{"compound": "Al16Sb15Te", "space_group": "I-43m", "method": "r2SCAN meta-GGA", "compression modulus [GPa]": 53}
{"compound": "ZnIn2GeN4", "space_group": "Pc", "method": "r2SCAN+rVV10", "net magnetization [μ_B/atom]": 0.00}
{"compound": "bcc tantalum", "method": "the Boltzmann equation for a metal (r2SCAN, scaled by Ziman's formula, with PBEsol's spin-orbit correction)", "r2SCAN Ziman electron-phonon resistivity at 77 K, SOC-corrected where applicable [micro-ohm cm]": 2.85}
{"compound": "KInOS", "space_group": "I2_12_12_1", "method": "r2SCAN meta-GGA", "density [g/cm³]": 3.60, "energy relative to competing phases [meV/atom]": 137, "cohesive energy of the solid [eV atom⁻¹]": 3.64}
{"compound": "Ag2ZnPtO4", "space_group": "P2/m", "method": "HSE06 hybrid DFT", "calculated minimum direct band gap [eV]": 2.23, "calculated E_g (with SOC) [eV]": 1.46, "density [g/cm³]": 8.62, "energy relative to competing phases [meV/atom]": -31}
{"compound": "IrAsTe(100) slab", "space_group": "P2_13", "method": "r2SCAN+rVV10", "VBM depth below vacuum [eV]": 5.08}
{"compound": "Ti3Nb2C3N2(01-11) slab", "space_group": "P-3m1", "method": "r2SCAN meta-GGA", "vacuum work function [eV]": 3.18}
{"compound": "SrCu2Ga8(116) slab", "space_group": "I4/mmm", "method": "r2SCAN meta-GGA", "vacuum work function [eV]": 4.23}
{"compound": "Li2SiAs2(111) slab", "space_group": "Fdd2", "method": "r2SCAN meta-GGA", "E_surf [J m⁻²]": 0.67}
{"compound": "Ca2MgSiTe", "space_group": "P4/nmm", "method": "Slack's formula on r2SCAN's elastic constants", "lattice thermal conductivity estimated with the Slack equation at 300 K [W/m·K]": 8.7}
{"compound": "LiWN2(10-15) slab", "space_group": "P6_3/mmc", "method": "r2SCAN meta-GGA", "E_surf [J m⁻²]": 0.95}
{"compound": "Li4CuAgSb2", "space_group": "P-4m2", "method": "r2SCAN+rVV10", "compression modulus [GPa]": 56}
{"compound": "Lu2Be2CoGaO8", "space_group": "P2_1/c", "method": "r2SCAN meta-GGA", "compression modulus [GPa]": 195}
{"compound": "LuAlMoO6", "space_group": "Pna21", "method": "r2SCAN+U", "calculated energy gap [eV]": 2.94}
{"compound": "MgAl4Ti5N10", "space_group": "P3m1", "method": "anisotropic Eliashberg theory in PBEsol", "superconducting transition temperature from anisotropic Eliashberg theory [K]": 15.4}
{"compound": "Fe5Co5Al6Si4", "space_group": "P4/m", "method": "r2SCAN meta-GGA", "mean atomic volume [A^3/atom]": 10.8}
{"compound": "Ge5Si", "space_group": "C222_1", "method": "r2SCAN, on the structure from r2SCANh, of the electrons alone, at long wavelengths", "index of refraction computed with r²SCAN": 4.862, "Δn (r2SCAN)": 0.517}
{"compound": "SmRhS3", "space_group": "Pnma", "method": "r2SCAN meta-GGA", "shear modulus G [GPa]": 49, "tensile modulus [GPa]": 126}
{"compound": "Sc4GeS3", "space_group": "P4/mmm", "system": "spin-orbit: if heavy", "method": "r2SCAN meta-GGA", "Allen–Dynes logarithmic average frequency [meV]": 19.1, "clean-limit London penetration depth (r2SCAN, with any spin-orbit correction) [nm]": 56, "coherence length ξ of the defect-free superconductor from r2SCAN, with any correction for spin-orbit interaction [nm]": 253, "spread of the SC gap Δ(k) over the FS (r2SCAN, incl. any SOC correction) [%]": 161, "λ_ep⟨(ħω)²⟩ in r²SCAN, including any correction for spin–orbit coupling [meV²]": 263}
{"compound": "LiTaCoGa", "space_group": "F-43m", "system": "carriers: electrons", "method": "a thermal average over PBEsol's bands (fitted to HSE06's, with spin-orbit coupling)", "n-type conductivity effective mass from HSE06 bands [m_e]": 2.269}
{"compound": "Ca2SnSiO4I2", "space_group": "P-1", "method": "r2SCAN+rVV10", "calculated energy gap [eV]": 3.13}
{"compound": "Cu2InGaO4", "space_group": "P-3m1", "method": "r2SCAN+rVV10", "density [g/cm³]": 6.42, "energy relative to competing phases [meV/atom]": 73, "cohesive energy of the solid [eV atom⁻¹]": 4.57}
{"compound": "TaSb3O8", "space_group": "P-1", "system": "gap: G0W0", "method": "G0W0 from r2SCAN", "calculated lowest direct QP bandgap (G0W0, before subtracting the exciton binding energy) [eV]": 4.46}
{"compound": "LaPt(010) slab", "space_group": "Cmcm", "method": "r2SCAN meta-GGA", "vacuum work function [eV]": 2.49}
{"compound": "sodium ditungstate", "space_group": "P2_1", "method": "r2SCAN meta-GGA", "shear modulus G [GPa]": 46, "tensile modulus [GPa]": 112}
{"compound": "KNa2Pb3Mg3In3Se12(010) slab", "space_group": "I222", "method": "r2SCAN meta-GGA", "VBM depth below vacuum [eV]": 6.17}
{"compound": "Li6BeO4", "space_group": "P6_3mc", "method": "r2SCAN meta-GGA", "shear modulus G [GPa]": 66, "tensile modulus [GPa]": 161}
{"compound": "Cd2Si2AsP3", "space_group": "C2", "method": "r2SCAN meta-GGA", "phononic thermal conductivity κ_ph parallel to the crystallographic a axis at 300 K from the BTE at the r2SCAN level [W/m·K]": 9.93, "lattice thermal cond. κ_latt ∥ b (T = 300 K, r2SCAN, Boltzmann eq.) [W/m·K]": 10.00, "c-axis lattice thermal conductivity at 300 K from the Boltzmann transport equation with r2SCAN [W/m·K]": 10.54, "cutoff MFP giving half of the total lattice thermal conductivity at 300 K by the BTE with the r2SCAN meta-GGA [nm]": 368.2, "average lattice thermal conductivity κ_L at 300 K without isotope scattering (Boltzmann transport equation, r2SCAN) [W/m·K]": 10.29, "proportion of heat-carrying phonon scattering due to four-phonon interactions in an r2SCAN BTE calculation at 300 K [%]": 9.0}
{"compound": "zinc-blende BP", "space_group": "F-43m", "method": "r2SCAN, harmonic", "lowest Γ-point optical phonon frequency (r2SCAN, negative if imaginary) [cm^-1]": 818, "largest vibrational wavenumber at the Brillouin-zone centre (r2SCAN, LO shift omitted) [cm^-1]": 818, "lowest r2SCAN vibrational frequency among modes that double the unit cell (negative for an imaginary mode) [cm^-1]": 233, "frequency of the leading phonon instability in r²SCAN (negative, 0 if no mode is unstable) [cm^-1]": 0, "maximum phonon frequency (r2SCAN) [cm^-1]": 822, "⟨ω_ph⟩ (r2SCAN) [cm^-1]": 551, "experiment": "highest zone-centre phonon 794 cm⁻¹ (zinc blende, 300 K, Raman scattering)"}
{"compound": "BSO4F", "space_group": "P3", "method": "HSE06 hybrid DFT", "calculated energy gap [eV]": 8.97}
{"compound": "Zr2O3S", "space_group": "P4/nmm", "method": "r2SCAN meta-GGA", "net magnetization [μ_B/atom]": 0.00}
{"compound": "MnAs2", "space_group": "I212121", "method": "r2SCAN meta-GGA", "largest local moment [μ_B]": 4.24, "saturation magnetisation μ_0M_s [T]": 0.00, "FM stabilisation energy against the most favourable competing order [meV per magnetic atom]": -85}